1. Ge₂La₂N₅V (space group P4̄2₁m): r2SCAN E_f -0.98 eV/atom
2. NiSnSb2S6 (space group P21/c): r2SCAN+rVV10 E_f -0.39 eV/atom
3. CdRuSc₂ (space group Pm3̄m): r2SCAN+rVV10 bulk modulus K 109 GPa
4. La₄O₅ (space group P3̄m1): r2SCAN magnetic moment per atom 0.03 μ_B/atom
5. Al₃BiTe₆ (space group P1̄): r2SCAN+rVV10 calculated minimum direct energy gap 0.74 eV
6. CMo₄ (space group P2/m): r2SCAN atomic volume 13.9 Å³ per atom
7. Ga₂Ni₂O₅ (space group C2/m): r2SCAN+U magnetic moment per atom 0.00 μ_B/atom
8. CrO₆OsSr₂ (space group P2₁/m): r2SCAN+U magnetic moment per atom 0.00 μ_B/atom; vs expt.: CrO6OsSr2 (R-3): saturation moment per atom 0.022 μB (polycrystal, 4.5 K, vibrating-sample magnetometry up to 35 T)
9. Cr₄FeLiS₈ (space group F4̄3m): r2SCAN E_f -1.05 eV/atom
10. BaSi₂Zr₄ (space group Pbcm): r2SCAN (remark: the magnetic order is undecided) magnetic moment per atom 0.07 μ_B/atom
11. In2WO3 (space group P-1): r2SCAN E_f -1.51 eV/atom
12. Al₂CoS₄ (space group I4̄): r2SCAN+rVV10 E_f -1.03 eV/atom